DFT results

Task: estimate the DFT (PBE) result for magnesium silicide [No. 225].
Answer: G-modulus 46 GPa and Young's modulus (Y) 107 GPa
Measurements on Mg2Si (Fm-3m) find a shear modulus of 47.6 GPa (single crystal, isotropic average of measured single-crystal elastic constants) and a Young's modulus of 120 GPa (antifluorite).

Task: estimate the DFT (r2SCAN) result for Ra2YPaO6 [I4/m].
Answer: crystallographic density D_x 8.33 g/cm³, energy above the lowest-energy combination of other phases -101 meV/atom and E_coh per atom 6.63 eV per atom

Q: What does DFT (PBE) give for Al1 B4 O12 Sc3 [No. 155]?
A: The E_f is -2.8 eV per atom.

Task: estimate the DFT (PBE) result for low-temperature lithium arsenate.
Answer: total magnetic moment per atom 0.0 μB/atom

Q: What does DFT (PBE) give for WOs8Pd [Amm2]?
A: The crystallographic density D_x is 20.77 g/cm³, the energy above the lowest-energy combination of other phases is 52 meV/atom, the E_coh per atom is 7.92 eV per atom and the DOS(E_F) is 0.64 per eV per atom.

Task: estimate the DFT (r2SCAN) result for La3 N4 Y1 [No. 166].
Answer: E_f -1.6 eV per atom

Q: What does r2SCAN+U give for B1 Fe1 O4 Sr1 [No. 174]?
A: The V/N is 12 Å^3/atom.

Q: What does DFT (r2SCAN) give for ZnMn2(BO3)2 [P21212]?
A: The E_f is -2.2 eV per atom.

Task: estimate the r2SCAN+U fit to orders, mean field result for CsVF3 [P63/mmc] (transition: Néel).
Answer: Néel temperature in the mean-field approximation from a fit to the energies of magnetic configurations 629 K

Q: What does r2SCAN+U give for Ca2 Cr1 F6 [No. 51]?
A: The crystallographic density D_x is 3.27 g/cm³ and the energy above the lowest-energy combination of other phases is 79 meV/atom.

Q: What does DFT (r2SCAN) give for Ag1 F6 Pt1 [No. 2]?
A: The calculated E_gap is 0.3 eV.

Q: What does DFT (r2SCAN) give for Li1 Mn1 Ni2 [No. 225]?
A: The E_f is -0.1 eV per atom.